Simulation summary

With vdW-DF3-opt2, we obtain for TeSe3O8 in Pm, No. 6 a theoretical smallest valence-to-conduction band gap at the same k-point of 3.460 eV.
With LDA, we obtain for KLuO2 in P63/mmc, No. 194 (at p = 10 GPa) a theoretical smallest valence-to-conduction band gap at the same k-point of 3.827 eV.
With HSE06, we obtain for In2Al5P7 in R3m, No. 160 a theoretical smallest valence-to-conduction band gap at the same k-point of 2.754 eV.
Calculations on Al4Se4TeS in Pmm2, No. 25 ((100)-plane biaxial strain: +1.5%) with HSE06 yield a theoretical smallest valence-to-conduction band gap at the same k-point of 3.368 eV.
With HSE06+D3, we obtain for C4H10F4GeS2 in P21/c, No. 14 a theoretical smallest valence-to-conduction band gap at the same k-point of 6.008 eV.
With GW (G₀W₀@HSE06), we obtain for ordered Si0.5Sn0.5 in I-4, No. 82 ((001)-plane biaxial strain: +1.6%) a theoretical smallest valence-to-conduction band gap at the same k-point of 1.365 eV.
With HSE06, we obtain for Sn2Pb3Se2Te3 in R-3m, No. 166 a theoretical smallest valence-to-conduction band gap at the same k-point of 0.507 eV.
Calculations on 3R-molybdenum disulfide (+1.5% shear, axes [1-100] and [0001]) with non-SCC DFTB+LJ (tight binding) yield a theoretical smallest valence-to-conduction band gap at the same k-point of 2.236 eV.
Calculations on LaAg2BiS4 in P2/m, No. 10 with HSE06 yield a theoretical smallest valence-to-conduction band gap at the same k-point of 1.827 eV.
With r²SCAN, we obtain for Zn2Al3GaTe8 in C2, No. 5 a theoretical smallest valence-to-conduction band gap at the same k-point of 2.002 eV.
With PBEsol+D3, we obtain for C20H10N2 in P-1, No. 2 a theoretical smallest valence-to-conduction band gap at the same k-point of 0.677 eV.
With HSE06, we obtain for Ag2ScInS4 in P2221, No. 17 a theoretical smallest valence-to-conduction band gap at the same k-point of 2.523 eV.
When unstrained HfO2 (phase not stated) is measured, the smallest direct gap is 5.9 eV. Calculations on hafnium oxide (HfO2) in Pmn21, No. 31 (+3.38% shear, axes [100] and [010]) with M06-2X yield a theoretical smallest valence-to-conduction band gap at the same k-point of 8.839 eV.
Calculations on GaSbAl4N2P4 in Cm, No. 8 with SCAN+rVV10 yield a theoretical smallest valence-to-conduction band gap at the same k-point of 1.223 eV.
With HSE06, we obtain for In3Al2P3As2 in R3m, No. 160 (at p = 1 GPa) a theoretical smallest valence-to-conduction band gap at the same k-point of 1.548 eV.
With DD-RSH-CAM, we obtain for C12H12S4 in P21/c, No. 14 (at p = 4 GPa) a theoretical smallest valence-to-conduction band gap at the same k-point of 2.616 eV.
With PBEsol, we obtain for Rb2KNaCu2P2 in Pm a theoretical smallest valence-to-conduction band gap at the same k-point of 1.175 eV.
In the lab, Lu2O3 (Ia-3) shows a band gap of 5.5 eV (optical edge). With OFR2, we obtain for A-type Lu2O3 in P-3m1 a theoretical smallest valence-to-conduction band gap at the same k-point of 3.950 eV.
With PBEsol0, we obtain for ordered AlP0.25Sb0.75 in R3m, No. 160 a theoretical smallest valence-to-conduction band gap at the same k-point of 1.523 eV.
Calculations on Lu2MoWN6 in R3, No. 146 with LDA yield a theoretical smallest valence-to-conduction band gap at the same k-point of 1.532 eV.
With HSE06+D3(BJ), we obtain for InGeS3 in C2/m, No. 12 (at p = 0.5 GPa) a theoretical smallest valence-to-conduction band gap at the same k-point of 1.774 eV.
Measurements on unstrained Ga2Se3 (β, Cc) find a band gap of 1.98 eV (300 K, electrical). With HSE06, we obtain for beta-Ga2Se3 in Cc (+5.4% shear strain between [100] and [010]) a theoretical smallest valence-to-conduction band gap at the same k-point of 2.080 eV.
Calculations on alpha-hexalithium uranate with B1WC yield a theoretical smallest valence-to-conduction band gap at the same k-point of 3.974 eV.
With GW (G₀W₀@HSE06), we obtain for GeSi5 in C222, No. 21 ((001)-plane biaxial strain: -1.5%) a theoretical smallest valence-to-conduction band gap at the same k-point of 1.149 eV.